Simulation summary

* ScBN2 in R3m, on the lattice of GaBN2: HSE03 calculated E<sub>gap</sub> 3.7 eV
* NbW2Ge3Si3 in I4mm, +1% biaxial strain in the (100) plane: PBEsol mean atomic volume 15 Å³ per atom
* GeZr<sub>3</sub>O<sub>8</sub> in Pmm2: LDA (remark: doubtful) reciprocal of the direction-averaged inverse hole effective mass 1.918 m0
* SnSiO4 in C2, at 4.5 GPa: PBE mean atomic volume 16 Å³ per atom
* ReSSe in P-3m1: MS2 (remark: doubtful: it includes the strain energy of another functional's geometry) ΔH<sub>f</sub> -0.2 eV/atom
* Ga<sub>3</sub>LuO<sub>6</sub> (gallium lutetium oxide) in Cm: PBE+D3 ΔH<sub>f</sub> -2.3 eV/atom
* K<sub>2</sub>YAgBr<sub>6</sub> (potassium yttrium silver bromide) in Fm-3m: r2SCAN mean atomic volume 35 Å³ per atom
* monoclinic Zn2AsBr in P2, #3, (001) biaxial strain, ε = -1.6%: PBE+D3(BJ) total energy per atom referenced to zero strain 2.812 meV/atom, direction-averaged in-plane stress σ<sub>ip</sub> (positive for tension) -1.137 GPa
* SnPbGe<sub>2</sub> (tin lead germanide) in Pmm2: PBEsol ΔH<sub>f</sub> 0.2 eV/atom
* intermetallic NaSn<sub>3</sub> in Pm-3m, -1.2% [001] uniaxial strain: r2SCAN mean atomic volume 26 Å³ per atom
* Zn3As2 in P42/nmc: r2SCAN calculated E<sub>gap</sub> 0.2 eV; vs experiment: Zn3As2 (α): band gap 0.93 eV (298 K)
* PtNi<sub>3</sub>Si<sub>4</sub> (platinum nickel silicide) in R3, (0001) biaxial strain, ε = -3%: PBE near-Fermi-level density of states (DOS, window half-width ≈ 0.2 eV) 0.400 states/eV per atom, total energy per atom referenced to zero strain 13.66 meV/atom, direction-averaged in-plane stress σ<sub>ip</sub> (positive for tension) -5.859 GPa
* ReTiS<sub>3</sub>Te in P3m1: MACE-MPA-0 (machine-learned potential) (remark: doubtful: it includes the strain energy of another functional's geometry) ΔH<sub>f</sub> -0.5 eV/atom
* TiTaW2Mo4 in P4/mmm: PET-OMAD-S (machine-learned potential) shear modulus (VRH average) 80.51 GPa, Young's modulus (Voigt–Reuss–Hill average) 217.1 GPa, elastic stiffness coefficient c<sub>11</sub> 341.3 GPa, elastic stiffness coefficient c<sub>12</sub> 204.1 GPa, elastic stiffness coefficient c<sub>13</sub> 168.1 GPa, elastic stiffness coefficient c<sub>33</sub> 379.9 GPa
* Ti<sub>3</sub>WSe<sub>2</sub>Te<sub>6</sub> in P3m1: rev-vdW-DF2 theoretical density 6.801 g cm⁻³, ⟨d<sub>NN</sub>⟩ 2.700 Å, unit-cell parameter a 3.611 Å, cell parameter along the c axis 27.04 Å, mean bond length between the Ti site and its 6 nearest neighbours 2.713 Å
* thortveitite-type In<sub>2</sub>Si<sub>2</sub>O<sub>7</sub>, keeping the Y<sub>2</sub>Si<sub>2</sub>O<sub>7</sub> lattice: PBEsol ⟨d<sub>NN</sub>⟩ 1.754 Å, mean bond length between the In site and its 6 nearest neighbours 2.240 Å
* NbTaAsP in Pmm2, (001) biaxial strain, ε = -1.5%: PBE total energy per atom referenced to zero strain 8.717 meV/atom, direction-averaged in-plane stress σ<sub>ip</sub> (positive for tension) -5.344 GPa
* CuAu-ordered GaP<sub>0.5</sub>As<sub>0.5</sub>, (001) biaxial strain, ε = -1%: PBEsol strain component in the direction normal to (001) 0.888 %
* As<sub>2</sub>S<sub>3</sub>, nanosheet, uniaxial strain of +2% in the sheet plane, transverse to the shortest primitive vector, no Poisson relaxation: PBE+D4 ionization potential (IP) 5.8 eV
* intermetallic Co<sub>3</sub>Al in P-3m1: EAM (force field) mean atomic volume 12 Å³ per atom
* Hf2AgIn in P4mm: PET-OMat-S (machine-learned potential) mean atomic volume 21 Å³ per atom
* tetragonal TiBaO<sub>3</sub> in P4mm, (100) biaxial strain, ε = +1.6%: HSEsol calculated lowest direct band-gap energy E<sub>dir</sub> 3.692 eV; vs experiment: unstrained TiBaO3 (tetragonal, P4mm): smallest direct gap 3.13 eV (single crystal, 298 K, from k^2 extrapolation, optical absorption edge)
* tetragonal InTe in I4/mcm, -2.25% uniaxial strain along [110]: PBE mean ε<sub>trans</sub> 0.440 %
* intermetallic PdHg in P2<sub>1</sub>3: PET-OMAD-S (machine-learned potential) mean atomic volume 17 Å³ per atom; vs experiment: PdHg (P4/mmm): volume 16.95 Å³/atom (diffraction)